{"compound": "GaAlNAs", "space_group": "P3m1", "system": "+2% biaxial strain in the (0001) plane", "method": "DFT-PBE", "mean atomic volume [A^3/atom]": 17.6}
{"compound": "cubic ordered ZnTe0.75S0.25", "space_group": "P-43m, cubic", "system": "biaxially strained by -0.8% in the (001) plane", "method": "PET-OMAD-S (machine-learned potential)", "mean atomic volume [A^3/atom]": 25.5}
{"compound": "trigonal ordered MoS1.5Se0.5", "space_group": "P3m1, trigonal", "system": "uniaxially strained by +1.2% along [1-100]", "method": "GFN1-xTB (tight binding)", "remark": "doubtful: it relaxed to a cell whose proportions differ from the given one's by over 8%", "mean atomic volume [A^3/atom]": 18.6}
{"compound": "orthorhombic B3N2P", "space_group": "Imm2, orthorhombic", "method": "MACE-MPA-0 (machine-learned potential)", "mean atomic volume [A^3/atom]": 8.1}
{"compound": "CoPd", "space_group": "P3m1", "system": "-0.75% uniaxial strain along [1-100]", "method": "EAM (force field)", "mean atomic volume [A^3/atom]": 13.1}
{"compound": "monoclinic ordered RuGe0.25Si0.75", "space_group": "P21, monoclinic", "method": "SevenNet-l3i5 (machine-learned potential)", "mean atomic volume [A^3/atom]": 13.7}
{"compound": "Sn", "space_group": "Fm-3m", "method": "rev-vdW-DF2", "mean atomic volume [A^3/atom]": 29.3, "experiment": "Sn (I41/amd): volume 27.06 Å³/atom (298 K, diffraction)"}
{"compound": "orthorhombic Nb2WMoSe8", "space_group": "Pmm2, orthorhombic", "system": "biaxially strained by +1% in the (010) plane", "method": "rev-vdW-DF2", "mean atomic volume [A^3/atom]": 21.5}